LDA predicts that Na3SbS4 (space group I-43m) has a VRH Poisson's ratio of 0.332, a polycrystalline P-wave velocity of 3.838 km/s, an isotropic aggregate VS of 1.926 km/s and an elastic-constant Debye temperature TD of 231.7 K.
PBEsol+D3 predicts that zinc-blende aluminum phosphide has a VRH Poisson's ratio of 0.280, a HV (empirical estimate) of 6.812 GPa, a polycrystalline P-wave velocity of 7.899 km/s, an isotropic aggregate VS of 4.367 km/s and an elastic-constant Debye temperature TD of 530.7 K. As measured, it has a Vickers hardness of 9.4 GPa (zincblende) and a Debye temperature of 687 K (300 K).
PBE predicts that zinc-blende GaP (space group F-43m) has a VRH Poisson's ratio of 0.229, a HV (empirical estimate) of 7.670 GPa, a polycrystalline P-wave velocity of 6.012 km/s, an isotropic aggregate VS of 3.562 km/s and an elastic-constant Debye temperature TD of 426.5 K. In experiments on it, the Poisson's ratio is 0.31 (single crystal), the nanoindentation hardness is 12.5 GPa, the longitudinal speed of sound is 6.32 km/s (298 K), the transverse speed of sound is 3.75 km/s and the Debye temperature is 446 K (sphalerite).
PBE predicts that cubic barium zirconate (relaxed from Pm-3m) has a VRH Poisson's ratio of 0.245, a polycrystalline P-wave velocity of 6.705 km/s, an isotropic aggregate VS of 3.897 km/s and an elastic-constant Debye temperature TD of 519.0 K. In experiments on BaZrO3 (Pm-3m), the Poisson's ratio is 0.237 (polycrystal, 96% dense, 298 K) and the Debye temperature is 544 K (from elastic constants, ultrasonic pulse echo).
r2SCAN gives YPdCd (space group F-43m) a VRH Poisson's ratio of 0.384, a polycrystalline P-wave velocity of 3.811 km/s, an isotropic aggregate VS of 1.654 km/s and an elastic-constant Debye temperature TD of 192.0 K.
r2SCAN predicts that L12 PdCu3 has a VRH Poisson's ratio of 0.359, a polycrystalline P-wave velocity of 4.883 km/s, an isotropic aggregate VS of 2.291 km/s and an elastic-constant Debye temperature TD of 331.3 K. When PdCu3 (disordered fcc (A1), Fm-3m) is measured, the Debye temperature is 323 K (calorimetric).
PBEsol gives α-tin (remark: doubtful: two programs disagree under PBEsol) a VRH Poisson's ratio of 0.276. In experiments on Sn (I41/amd), the Poisson's ratio is 0.36.
PBE predicts that beta-cobalt aluminide has a VRH Poisson's ratio of 0.246, a polycrystalline P-wave velocity of 7.266 km/s, an isotropic aggregate VS of 4.218 km/s and an elastic-constant Debye temperature TD of 615.6 K. When it is measured, the Debye temperature is 630 K (calorimetric, adiabatic low-temperature calorimetry).
PBE gives lead titanate (space group Pm-3m, No. 221) (at the lattice parameters of BaTiO3) a VRH Poisson's ratio of 0.265, a polycrystalline P-wave velocity of 5.646 km/s, an isotropic aggregate VS of 3.194 km/s and an elastic-constant Debye temperature TD of 449.0 K. Measurements on unstrained PbTiO3 (perovskite, P4mm) find a Poisson's ratio of 0.2 (ceramic, approximate). Measurements on unstrained PbTiO3 (P4mm) find a Debye temperature of 337 K (polycrystal, calorimetric, specific heat).
PBEsol predicts that SnTiO3 (space group Pm-3m, No. 221) (at the lattice parameters of SnZrO3) has a VRH Poisson's ratio of 0.242, a polycrystalline P-wave velocity of 5.447 km/s, an isotropic aggregate VS of 3.179 km/s and an elastic-constant Debye temperature TD of 434.9 K.
PBE+D3(BJ) predicts that Cs2TlGaF6 (space group Fm-3m, No. 225) has a VRH Poisson's ratio of 0.336, a polycrystalline P-wave velocity of 3.164 km/s, an isotropic aggregate VS of 1.573 km/s and an elastic-constant Debye temperature TD of 194.2 K.
LDA gives sphalerite-type cadmium selenide a VRH Poisson's ratio of 0.371, a polycrystalline P-wave velocity of 3.701 km/s, an isotropic aggregate VS of 1.673 km/s and an elastic-constant Debye temperature TD of 186.7 K. In the lab, CdSe (P63mc) shows a Poisson's ratio of 0.38 (polycrystal, 295 K, from pulse-echo speeds of sound), a longitudinal speed of sound of 3.86 km/s (single crystal, 300 K, piezoelectrically active mode), a transverse speed of sound of 1.59 km/s and a Debye temperature of 180 K.
WC gives BaSrHf2O6 (space group Fm-3m, No. 225) a VRH Poisson's ratio of 0.240, a polycrystalline P-wave velocity of 6.361 km/s, an isotropic aggregate VS of 3.723 km/s and an elastic-constant Debye temperature TD of 509.0 K.
PBEsol predicts that rock-salt indium nitride (space group Fm-3m, No. 225) (at the lattice parameters of ScN) has a VRH Poisson's ratio of 0.292, a polycrystalline P-wave velocity of 7.215 km/s, an isotropic aggregate VS of 3.908 km/s and an elastic-constant Debye temperature TD of 581.6 K. When unstrained InN (P63mc) is measured, the Debye temperature is 660 K (calorimetric, fit over narrow temperature range, heat capacity Debye fit).
r2SCAN predicts that rock-salt BaSe (space group Fm-3m) has a VRH Poisson's ratio of 0.250, a polycrystalline P-wave velocity of 3.779 km/s, an isotropic aggregate VS of 2.182 km/s and an elastic-constant Debye temperature TD of 216.5 K.
r2SCAN gives cesium lithium chromate (space group F-43m, No. 216) a VRH Poisson's ratio of 0.333, a polycrystalline P-wave velocity of 4.295 km/s, an isotropic aggregate VS of 2.147 km/s and an elastic-constant Debye temperature TD of 268.4 K.
r2SCAN gives lead selenide (space group Fm-3m, No. 225) (4 GPa) a VRH Poisson's ratio of 0.290, a polycrystalline P-wave velocity of 3.626 km/s, an isotropic aggregate VS of 1.973 km/s and an elastic-constant Debye temperature TD of 216.9 K. In experiments on PbSe (Fm-3m) at ambient pressure, the Poisson's ratio is 0.29 (300 K, ultrasonic pulse-echo), the longitudinal speed of sound is 3200 m/s (300 K, ultrasonic pulse-echo), the transverse speed of sound is 1750 m/s (300 K, ultrasonic pulse-echo) and the Debye temperature is 156 K (0 K).
r2SCAN predicts that KCdF3 (space group Pm-3m) (on the lattice of KZnF3) has a VRH Poisson's ratio of 0.422.
PBEsol predicts that diamond cubic Si (space group Fd-3m) has a VRH Poisson's ratio of 0.225, a HV (empirical estimate) of 9.328 GPa, a polycrystalline P-wave velocity of 8.695 km/s, an isotropic aggregate VS of 5.181 km/s and an elastic-constant Debye temperature TD of 626.3 K. Experimentally, Si (Fd-3m) has a Poisson's ratio of 0.28 (diamond cubic, 300 K, (100) orientation), a microindentation hardness of 1150 kgf/mm², a longitudinal speed of sound of 8.4 km/s (298 K), a transverse speed of sound of 5.33 km/s and a Debye temperature of 650 K (diamond, 0 K).
PBE predicts that rock-salt aluminum nitride has a VRH Poisson's ratio of 0.168, a polycrystalline P-wave velocity of 11.62 km/s, an isotropic aggregate VS of 7.335 km/s and an elastic-constant Debye temperature TD of 1179 K. Measurements on AlN (P63mc) find a Poisson's ratio of 0.24 (ceramic), a longitudinal speed of sound of 10.92 km/s (single crystal, average of measured single-crystal elastic constants), a transverse speed of sound of 6280 m/s (ceramic) and a Debye temperature of 1150 K (298 K).
PBEsol predicts that cubic BaMoO3 has a VRH Poisson's ratio of 0.292, a polycrystalline P-wave velocity of 6.711 km/s, an isotropic aggregate VS of 3.640 km/s and an elastic-constant Debye temperature TD of 515.5 K.
r²SCAN+rVV10 gives potassium chloride a VRH Poisson's ratio of 0.275, a polycrystalline P-wave velocity of 4.156 km/s, an isotropic aggregate VS of 2.317 km/s and an elastic-constant Debye temperature TD of 246.5 K. In experiments on it, the Poisson's ratio is 0.27 (sylvite, isotropic polycrystal average), the longitudinal speed of sound is 3.929 km/s (rock salt, single crystal, 298 K, Hill average of single-crystal elastic constants, ultrasonic pulse), the transverse speed of sound is 2.196 km/s (rock salt, single crystal, 298 K, Hill average of single-crystal elastic constants, ultrasonic pulse) and the Debye temperature is 230 K (low-temperature value).
PBEsol predicts that magnesium titanate (space group Pm-3m, No. 221) has a VRH Poisson's ratio of 0.296, a polycrystalline P-wave velocity of 9.322 km/s, an isotropic aggregate VS of 5.022 km/s and an elastic-constant Debye temperature TD of 750.7 K. In experiments on MgTiO3 (R-3), the Debye temperature is 687 K (from elastic constants, from the density and sound velocities measured by Liebermann). In experiments on MgTiO3 (ilmenite structure, R-3), the longitudinal speed of sound is 8.38 km/s (polycrystal) and the transverse speed of sound is 4.49 km/s (polycrystal).
PBEsol gives ZnWO4 (space group F-43m) a VRH Poisson's ratio of 0.424, a polycrystalline P-wave velocity of 4.937 km/s, an isotropic aggregate VS of 1.798 km/s and an elastic-constant Debye temperature TD of 205.5 K.